| crystal | space group | system | functional | result | lab value |
|---|---|---|---|---|---|
| In3Sn4P3S4 | R3m | - | r²SCAN+rVV10 | lowest Γ-point optical vibrational wavenumber 18 cm-1; ω_max(Γ) with LO–TO splitting 344 cm-1 | - |
| K6O7Ti2 | P21/c | - | the Bethe-Salpeter equation (on r²SCAN's bands) | first bright exciton's total oscillator strength 0.17 per nm³; singlet–triplet energy gap ΔE_ST 142.2 meV; f_osc (first bright exciton, optimal polarization) 0.5 per nm³; S_1 exciton binding energy (BSE) 1.723 eV; energy separation from S_1 to the first bright excitonic state 385 meV; splitting between the lowest singlet and the first non-dark singlet 2 meV | - |
| Al2NaTe4Tl | I422 | - | r²SCAN+rVV10 | static dielectric constant ε_0 19.6 | - |
| vacancy-ordered double perovskite Cs2I6Pt | - | - | r²SCAN+rVV10 | ΔE_f -0.97 eV atom⁻¹ | - |
| Ni2In-type Mg2Si | - | - | r²SCAN | average volume per atom 18.6 A^3/atom | Mg2Si (Fm-3m): volume 21.22 Å³/atom (diffraction) |
| AuGeSb2Se5 | P2/m | - | derived from perturbation theory for the dielectric response (r²SCAN) | highest principal index of refraction 5.48; mean Born dynamical charge on Ge 5.14 e | - |
| AsBiCs2Sn | C2/m | temperature: 300 | r²SCAN | largest eigenvalue of κ_lat (r2SCAN, phonon BTE, T = 300 K) 0.46 W/(m K); lattice contribution to the thermal conductivity at 300 K (directional average, single isotope per element, r2SCAN + BTE) 0.31 W/(m K); τ_4ph⁻¹/τ_tot⁻¹ for heat-carrying modes (r2SCAN-BTE, T = 300 K) 21 %; phonon mean free path at 50% cumulative lattice thermal conductivity at 300 K (BTE, r2SCAN) 6.1 nm | - |
| HS2Y2 | P63/mmc | - | r²SCAN+rVV10, from the optical spectrum | plasma frequency of the Drude term 3.43 eV | - |
| FeOsP8 | C2 | - | r²SCAN | net magnetic moment μ 0.00 Bohr magnetons per atom | - |
| Br12Ca7Hg5O6 | Pm | - | DD-r²SCANH with spin-orbit coupling | minimum direct energy gap less the fundamental gap with the dielectric-dependent hybrid DD-r²SCANH 0.00 eV | - |
| half-Heusler PtSbSc | F-43m | - | r²SCAN+rVV10 | net magnetic moment μ 0.00 Bohr magnetons per atom | - |
| GeSeTe3Zr | P21/m | temperature: 300, carriers: holes, doping: 18 | phonons at Γ and the response to a field (r²SCAN+rVV10) | static dielectric constant used in AMSET 18.0; effective polar optical phonon energy 19 meV | - |
| Ba3ClGaS4 | I4/mcm | - | r²SCAN+rVV10 | net magnetic moment μ 0.00 Bohr magnetons per atom | - |
| TlInPb2 | P4/mmm | - | r²SCAN | calculated density 10.22 g/cm³; energy relative to the most stable decomposition products 20 meV atom⁻¹; cohesive energy of the solid 2.52 eV atom⁻¹; density of states at the Fermi level 0.44 per eV per atom | - |
| trigonal F6Li2Zr | - | - | r²SCAN | average volume per atom 10.9 A^3/atom | volume 11.09 Å³/atom (diffraction) |
| rutile F2Zn | P42/mnm | - | r²SCAN | average volume per atom 11.5 A^3/atom | volume 11.55 Å³/atom (diffraction) |